At the r2SCAN+rVV10 level, trigonal InNbCl6 in P312 shows a volume of 28 Å³ per atom. According to r²SCAN, tetragonal Li3Y2AgSi4 in P-4m2 has a volume of 18 Å³ per atom. According to PBEsol, trigonal CsRb(BF4)F in P3m1 has a volume of 19 Å³ per atom. As measured, LiAlCl4 (P21/c) has a volume of 24.63 Å³/atom (diffraction). At the r2SCAN+rVV10 level, monoclinic lithium tetrachloroaluminate (LiAlCl4) in P2/c shows a volume of 20 Å³ per atom. According to r²SCAN, monoclinic NaRh2NbO6 in C2/m has a volume of 13 Å³ per atom. According to r2SCAN+rVV10, Ca2GeSbBr5 in P3m1 has a volume of 32 Å³ per atom. According to r²SCAN, cubic TlPb3Se4 in Pm-3m has a volume of 29 Å³ per atom. At the r2SCAN+rVV10 level, cubic Rb2SCl6 in Fm-3m shows a volume of 26 Å³ per atom. At the r2SCAN+rVV10 level, monoclinic Hg3SnF6 in C2/m shows a volume of 17 Å³ per atom. According to r²SCAN, CsNa2LuF6 in P21 has a volume of 17 Å³ per atom. At the PBEsol level, YRh2Zn3 in Cmm2 shows a volume of 16 Å³ per atom. According to r2SCANh, rhombohedral RbHIBr in R3m has a volume of 46 Å³ per atom. At the r²SCAN level, cubic CuSeS in P2_13 shows a volume of 18 Å³ per atom. At the optB86b-vdW level, orthorhombic TlIn3Br4 in Amm2 shows a volume of 32 Å³ per atom. According to r2SCAN+rVV10, trigonal La2TeI2 in P-3m1 has a volume of 39 Å³ per atom. According to r²SCAN, Li2ZrHgCd2 in P4/mmm has a volume of 19 Å³ per atom. At the HSE06+D3 level, monoclinic LiZrCl4 in P2/m shows a volume of 21 Å³ per atom. At the r²SCAN level, tetragonal LiZr2MoIn2 in P4/mmm shows a volume of 20 Å³ per atom. At the r2SCAN+rVV10 level, hexagonal Ge2TeSe in P6_3mc shows a volume of 26 Å³ per atom. At the r2SCAN+rVV10 level, tetragonal CaLa3Si8 in P-4m2 shows a volume of 21 Å³ per atom. At the r²SCAN level, cubic Y3InO in Pm-3m shows a volume of 22 Å³ per atom. According to r²SCAN, cubic TlPaO3 in Pm-3m has a volume of 17 Å³ per atom. At the r2SCAN+rVV10 level, trigonal Ni2HfTe2 in P-3m1 shows a volume of 22 Å³ per atom. At the r²SCAN level, trigonal ZrV2O6Cl2 in P-3m1 shows a volume of 18 Å³ per atom. At the r²SCAN level, RbMoO3F in P21 shows a volume of 17 Å³ per atom. According to r²SCAN, hexagonal Li2ScBe3Si3 in P-6m2 has a volume of 13 Å³ per atom. According to r²SCAN, orthorhombic CsGaO2 in Pbca has a volume of 18 Å³ per atom. At the PBEsol level, Zr8Nb2Sb7 in P-31m shows a volume of 21 Å³ per atom. At the r²SCAN level, LiMgPS4 in I-4 shows a volume of 23 Å³ per atom. According to r²SCAN, orthorhombic Cs2CdZrSe4 in Fddd has a volume of 56 Å³ per atom. According to r2SCAN+rVV10, tetragonal NaTlTe in P4/nmm has a volume of 32 Å³ per atom. According to r2SCAN+rVV10, orthorhombic Co2TaTe2 in Pnma has a volume of 20 Å³ per atom.